PdF2 (palladium(II) fluoride) [P2_1/c, #14] by r2SCAN+rVV10 (remark: without LO-TO splitting) => maximum zone-center phonon frequency (no LO-TO splitting) 525 cm⁻¹
ordered Mg0.5Zn0.5S [I-42d, #122] by r²SCAN (remark: without LO-TO splitting) => maximum zone-center phonon frequency (no LO-TO splitting) 356 cm⁻¹
K2AgTaS4 [Fddd] by r2SCAN+rVV10 (remark: has imaginary modes; without LO-TO splitting) => maximum zone-center phonon frequency (no LO-TO splitting) 436 cm⁻¹
barium tin sulfide (BaSn3S4) [Cmcm, #63] by r2SCAN+rVV10 (remark: has imaginary modes; without LO-TO splitting) => maximum zone-center phonon frequency (no LO-TO splitting) 268 cm⁻¹
Cs2Pt3USe6 [Fmmm] by r2SCAN+rVV10 (remark: without LO-TO splitting) => maximum zone-center phonon frequency (no LO-TO splitting) 238 cm⁻¹
G-phase Sc6Co16Si7 by r²SCAN (remark: without LO-TO splitting) => maximum zone-center phonon frequency (no LO-TO splitting) 442 cm⁻¹
magnesium cadmium zinc sulfide (Mg2CdZn2S5) [I-4m2, #119] by r²SCAN (remark: without LO-TO splitting) => maximum zone-center phonon frequency (no LO-TO splitting) 416 cm⁻¹
U2O(PO4)2 [Cmce] by r2SCAN+U (remark: without LO-TO splitting) => maximum zone-center phonon frequency (no LO-TO splitting) 1245 cm⁻¹
KCu2H3Se2O10 [C2/m, #12] by r²SCAN (remark: has imaginary modes; without LO-TO splitting) => maximum zone-center phonon frequency (no LO-TO splitting) 3553 cm⁻¹
Na2PbP2O7 [P-1, #2] by r²SCAN (remark: without LO-TO splitting) => maximum zone-center phonon frequency (no LO-TO splitting) 1168 cm⁻¹
CaCu3Fe2Sb2O12 [Pn-3, #201] by r2SCAN+U (remark: without LO-TO splitting) => maximum zone-center phonon frequency (no LO-TO splitting) 705 cm⁻¹
ordered Mg0.5Cd0.5Te [Amm2, #38] by r2SCAN+rVV10 (remark: without LO-TO splitting) => maximum zone-center phonon frequency (no LO-TO splitting) 272 cm⁻¹
UO2Cl2 (uranyl chloride) [Pnma, #62] by r²SCAN (remark: without LO-TO splitting) => maximum zone-center phonon frequency (no LO-TO splitting) 962 cm⁻¹
lanthanum yttrium scandium oxide (LaY3Sc4O12) [Pm, #6] by r²SCAN (remark: without LO-TO splitting) => maximum zone-center phonon frequency (no LO-TO splitting) 667 cm⁻¹
argentojarosite (AgFe3(SO4)2(OH)6) by r2SCAN+U (remark: without LO-TO splitting) => maximum zone-center phonon frequency (no LO-TO splitting) 3575 cm⁻¹
Cu3TaTe3S [R3m] by r2SCAN+rVV10 (remark: without LO-TO splitting) => maximum zone-center phonon frequency (no LO-TO splitting) 398 cm⁻¹
Cd(BH4)2 (cadmium borohydride) [P4_2nm, #102] by r²SCAN (remark: has imaginary modes; without LO-TO splitting) => maximum zone-center phonon frequency (no LO-TO splitting) 2557 cm⁻¹
intermetallic Sc2Al [P6_3/mmc, #194] by r²SCAN (remark: without LO-TO splitting) => maximum zone-center phonon frequency (no LO-TO splitting) 307 cm⁻¹
YBO3 [P-1] by r²SCAN (remark: without LO-TO splitting) => maximum zone-center phonon frequency (no LO-TO splitting) 1366 cm⁻¹
SrCu3Sn4O12 [Im-3] by r²SCAN (remark: without LO-TO splitting) => maximum zone-center phonon frequency (no LO-TO splitting) 677 cm⁻¹
bismuth ruthenium oxide (BiRuO4) [Pc, #7] by r²SCAN (remark: without LO-TO splitting) => maximum zone-center phonon frequency (no LO-TO splitting) 708 cm⁻¹
Ca6P3N [R-3, #148] by r2SCAN+rVV10 (remark: without LO-TO splitting) => maximum zone-center phonon frequency (no LO-TO splitting) 387 cm⁻¹
K4SnTe2Se2 [Pnma, #62] by r2SCAN+rVV10 (remark: without LO-TO splitting) => maximum zone-center phonon frequency (no LO-TO splitting) 255 cm⁻¹
CuTh2(PO4)3 [C2/c] by r²SCAN (remark: without LO-TO splitting) => maximum zone-center phonon frequency (no LO-TO splitting) 1208 cm⁻¹
cadmium tin arsenide (Cd2SnAs4) [Pnma, #62] by r2SCAN+rVV10 (remark: without LO-TO splitting) => maximum zone-center phonon frequency (no LO-TO splitting) 262 cm⁻¹
zinc chromium fluoride (Zn2CrF6) [P2_1/c, #14] by r2SCAN+U (remark: without LO-TO splitting) => maximum zone-center phonon frequency (no LO-TO splitting) 513 cm⁻¹
Cu2MgSiTe3S [Cm, #8] by r2SCAN+rVV10 (remark: without LO-TO splitting) => maximum zone-center phonon frequency (no LO-TO splitting) 434 cm⁻¹
CuInSe2 (copper indium diselenide) [P3m1, #156] by r2SCAN+rVV10 (remark: without LO-TO splitting) => maximum zone-center phonon frequency (no LO-TO splitting) 235 cm⁻¹; vs measured: CuInSe2 (I-42d): highest zone-centre phonon 212 cm⁻¹ (unpolarised far-infrared reflectivity)
γ-palladium(II) chloride [P2_1/c, #14] by r2SCAN+rVV10 (remark: without LO-TO splitting) => maximum zone-center phonon frequency (no LO-TO splitting) 338 cm⁻¹
BiMgO2F [P4mm, #99] by r²SCAN (remark: without LO-TO splitting) => maximum zone-center phonon frequency (no LO-TO splitting) 576 cm⁻¹
barium scandium gallium oxide (Ba2ScGaO5) [Imma, #74] by r²SCAN (remark: without LO-TO splitting) => maximum zone-center phonon frequency (no LO-TO splitting) 811 cm⁻¹
La2Ti2O7 (lanthanum dititanate) [Cmc2_1, #36] by r²SCAN (remark: without LO-TO splitting) => maximum zone-center phonon frequency (no LO-TO splitting) 817 cm⁻¹